DFT results

At the HSE level, rock-salt cesium chloride in Fm-3m, cubic shows a calculated lowest direct bandgap of 6.131 eV. Experiment gives CsCl (Pm-3m) a band gap of 8.3 eV.